Simulation summary

SrPd3Ti4O12 (space group Im-3); HSE; computed direct gap E_g^dir 2.08 eV; computed electronic band gap E_g with SOC included 2.06 eV; crystallographic density D_x 6.21 g/cm^3; decomposition energy (negative if stable) 101 meV/atom
Lu₂Mg₃O₆ (space group C2/c, #15); HSE; computed direct gap E_g^dir 5.83 eV
Cr₂Te₄O₁₁ (space group P2₁, #4); HSE; computed direct gap E_g^dir 3.78 eV; computed electronic band gap E_g with SOC included 3.69 eV
SrLaBiTe (space group P4/mmm, #123); HSE; computed direct gap E_g^dir 0.14 eV
NaCaScSe₃ (space group C2/m, #12); HSE; computed direct gap E_g^dir 2.90 eV; crystallographic density D_x 4.01 g/cm^3; decomposition energy (negative if stable) 38 meV/atom
Lu₃Al₅O₁₂ garnet; HSE; computed direct gap E_g^dir 6.66 eV [lab value: optical gap 7.28 eV (8 K, host exciton peak)]
AgScV₂O₇ (space group P2₁/c, #14); HSE; computed direct gap E_g^dir 4.43 eV; crystallographic density D_x 3.63 g/cm^3; decomposition energy (negative if stable) 35 meV/atom
NaLiTlMgSbSe4 (space group P63mc); HSE; computed direct gap E_g^dir 1.12 eV
alpha-Lu₂Si₂O₇; r²SCAN; computed direct gap E_g^dir 5.35 eV [lab value: Lu2Si2O7 (C2/m): optical gap 7.15 eV (10 K, exciton peak in synchrotron VUV luminescence excitation)]
w-BN (space group P63mc); HSE; computed direct gap E_g^dir 9.96 eV [lab value: BN (hexagonal (layered), P63/mmc): smallest direct gap 6.42 eV (film, 300 K, photocurrent excitation spectroscopy)]
Be₂AlCN (space group P6₃/mmc, #194); HSE; computed direct gap E_g^dir 4.24 eV
Cs₂Mg₂SiSe (space group Pmma, #51); HSE; computed direct gap E_g^dir 1.20 eV; computed electronic band gap E_g with SOC included 1.05 eV